Computed values

Formula; Symmetry; Theory; Volume [Å³ per atom]; expt.
Hf2IrAl3; R-3m; r2SCAN; 16.6; -
MoCr2Pt8; C2/m; r2SCAN; 15.0; -
La2Rh4Sb3As; P-4m2; r2SCAN; 21.1; -
Ca3Ni2Zn3; Pnma; r2SCAN; 20.3; -
V4CrAl; C2/m; r2SCAN; 13.6; -
DyHg; Pm-3m; r2SCAN; 25.1; volume = 24.84 Å³/atom (diffraction)
TlCaCrF6; Imma; r²SCAN+U; 15.5; -
Y6Pt13Al4; Im-3m; r2SCAN; 18.6; volume = 18.30 Å³/atom (293 K, diffraction)
Mg2Rh3Si; Cmmm; r2SCAN; 13.8; -
Co4NiPt; Pmmm; r2SCAN; 11.6; -
Cu10Fe2Sb4S13; I-42m; r2SCAN; 19.1; -
KCuBr3; P21/c; r²SCAN+rVV10; 27.2; -
Fe2PdO; Ima2; r2SCAN; 12.9; -
Hf2Se3; C2/m; r2SCAN; 22.5; -
Cs2SrV2O7; C2/c; r2SCAN; 19.3; -
Na2Zn2O3; P21/c; r2SCAN; 12.7; volume = 12.91 Å³/atom (diffraction)
Ta2WTe4Se2; P3m1; r²SCAN+rVV10; 25.8; -
Li2H4TeO6; C2/c; r²SCAN+rVV10; 8.2; -
BaPdRhO6; P312; r2SCAN; 15.0; -
V3PdN; Cmcm; r2SCAN; 12.1; -
SrMg5Ir2; Immm; r2SCAN; 22.1; -
NbV5Ru6; Cmmm; r2SCAN; 13.9; -
Sc6CSe5; C2/m; r2SCAN; 19.2; -
SiTe2; P21/c; r²SCAN+rVV10; 32.7; -